Calculated properties

NbMo2Pt (No. 123) by DFT-HSE06 -> computed bandgap energy 0.0 eV
Cs2Al2P2S (No. 12), (001) plane strained biaxially by -2% by SCAN -> computed bandgap energy 2.2 eV
La2CuAuZn4SnGe (No. 38) by DFT-PBEsol -> computed bandgap energy 0.0 eV
InBiS3 (No. 62) by DSH -> computed bandgap energy 2.5 eV [experiment: InBiS3 (Pnma): band gap 1.3 eV (film, 500 nm, optical absorption)]
NaLaTi2O6 (No. 12) by DFT-HSE06 -> computed bandgap energy 5.3 eV
3R-ScCuO2, -2.4% strain applied along the [0001] axis by DFT-PBEsol -> computed bandgap energy 2.2 eV [experiment: unstrained ScCuO2 (3-layer polytype, R-3m): optical gap 3.88 eV (powder, UV-vis absorption spectra)]
LaHBrI (No. 186) by HSE06+D3 -> computed bandgap energy 4.4 eV
V4Mo (No. 166), pressurized to 8 GPa by r2SCAN+SOC -> computed bandgap energy 0.0 eV
CaCu2Sn2 (No. 12), -1.5% strain applied along the [001] axis by r2SCAN+D3(BJ) -> computed bandgap energy 0.0 eV
TaSe2 (No. 166), (0001) plane strained biaxially by +3% by HSE06+D3(BJ) -> computed bandgap energy 0.0 eV [experiment: unstrained TaSe2 (phase not stated): band gap 0 eV (a metal, no gap)]
ordered In0.5Ga0.5S0.25Se0.75 (No. 6), (001) plane strained biaxially by -3% by r2SCAN+D3(BJ) -> computed bandgap energy 1.7 eV
Y2Se3 (No. 167), at the lattice parameters of Sc2Se3 by DD-r2SCANH+SOC -> computed bandgap energy 2.8 eV
PbGeTe4 (No. 97), (001) plane strained biaxially by +0.5% by OFR2 -> computed bandgap energy 0.0 eV
GaGe2Bi (No. 122) by HSE12 -> computed bandgap energy 0.0 eV
tI16-B2CO, pressurized to 5 GPa by DFT-HSE06 -> computed bandgap energy 4.2 eV
VSn2S3Se3 (No. 146), (0001) plane strained biaxially by -1.2% by MS-PBEl -> computed bandgap energy 0.0 eV